First-principles data

We ran DFT-PBEsol on Sc2Ga4AlInO12 in C2 and found that its average volume per atom is 11.4 Å^3/atom.
When cubic perovskite barium zirconate (under biaxial strain of -1% in the (110) plane) is calculated with vdW-DF-C09, the electron effective mass m* is 0.47 m₀.
We ran r2SCAN+SOC on AgTaW2 in #225 (remark: doubtful) and found that its average Fermi velocity is 2.007 10⁵ m/s.
We ran v2-sregTM on AsMnTi in #189 (ferromagnetic alignment) and found that its magnetic moment per atom is 0.21 μB/atom.
When AlCu2Ti in #225 is calculated with PBEsol+DMFT, the maximum PM-phase persistent d-shell moment is 0.142 Bohr magnetons, the largest unscreened (instantaneous) d-shell local moment is 1.661 Bohr magnetons and the quasiparticle mass enhancement factor m*/mb is 1.148.
When MoPt4Si6W in #6 (under biaxial strain of -3% in the (001) plane) is calculated with rSCAN, the N(E) within ~0.4 eV of EF is 0.208 states/eV per atom.
When GaGeIn2Zn2 in #1 (under biaxial strain of -0.8% in the (001) plane) is calculated with HISS+SOC, the N(E) within ~0.2 eV of EF is 0.293 states/eV per atom.
We ran DFT-r2SCAN on Sn4GeSiC2 in Pm (at 8 GPa) and found that its longest Sn–neighbour distance in the first coordination sphere is 2.762 Å and its relative change in volume ΔV/V0 is -10.41 %.
We ran DFT-PBEsol on rutile VO2 in P42/mnm (+1.2% shear strain between [110] and [001]) and found that its N(E) within ~0.2 eV of EF is 0.504 states/eV per atom, its spin polarization ratio near the Fermi energy is 82.87 %, its maximum site-projected spin moment is 1.015 Bohr magnetons, its E_strained − E_unstrained is 0.586 meV/atom and its τ_shear is 1.611 GPa.
We ran HSE06+D3 on hafnium tungstate in #164 and found that its calculated smallest direct gap is 5.321 eV.
We ran DFT-PBEsol on Ag3Sc3Se4Te2 in #12 (remark: doubtful: the gap is so narrow that the bands may be inverted) and found that its harmonic mean of the directional hole effective masses is 0.219 m₀.
We ran DFT (LDA) on O9ScTa3 in #62 and found that its harmonic mean of the directional hole effective masses is 1.600 m₀.
We ran DFT-HSE06 on GaIrMgNi in #216 and found that its formation energy from the elements is -0.52 eV/atom.
When CoCu2Pt2 in #164 (+1.2% [0001] uniaxial strain) is calculated with PBEsol+DMFT, the calculated band-gap energy is 0.00 eV.
When C12H12F4CuN2 in #2 is calculated with r2SCAN+D3(BJ), the average volume per atom is 9.0 Å^3/atom.
We ran r2SCAN+rVV10 on Pd2YZn3 in #191 and found that its average volume per atom is 16.7 Å^3/atom.
When Ni4Se in #114 is calculated with DFT-r2SCAN (remark: doubtful: it includes the strain energy of another functional's geometry), the formation energy from the elements is 0.09 eV/atom.
We ran DFT-PBEsol on CoNi7 in #225 (under biaxial strain of -0.5% in the (001) plane) and found that its magnetic moment per atom is 0.74 μB/atom.
We ran rVV10+U on HfO2 in Fm-3m (on the lattice of NpO2) and found that its G_Hill is 39.35 GPa, its polycrystalline Young's modulus (Hill) is 101.3 GPa, its c11 is 298.7 GPa, its c12 is -29.99 GPa and its c44 is 5.82 GPa. When unstrained HfO2 (P21/c) is measured, the shear modulus is 109.2 GPa (powder, sonic resonance at room temperature). When unstrained HfO2 (monoclinic, P21/c) is measured, the Young's modulus is 240 GPa (298 K).
We ran N12 on lead zirconate in #167 and found that its average volume per atom is 13.9 Å^3/atom. As measured, PbZrO3 (Pbam) has a volume of 14.27 Å³/atom (100 K, diffraction).
We ran TPSS on Cd4SnTe5 in #166 and found that its N(E) within ~0.2 eV of EF is 0.171 states/eV per atom.
When HfTi2PdNi3P4 in Pm (at 2 GPa) is calculated with DFT-HSE06, the average volume per atom is 13.9 Å^3/atom.
When ordered Pt3In0.5Al0.5 in #123 is calculated with MACE-MPA-0 (machine-learned potential), the average volume per atom is 15.9 Å^3/atom.
We ran SevenNet-l3i5 (machine-learned potential) on inverse spinel magnesium ferrite in #74 and found that its average volume per atom is 11.0 Å^3/atom. Measurements on MgFe2O4 (P4122) find a volume of 9.98 Å³/atom (diffraction).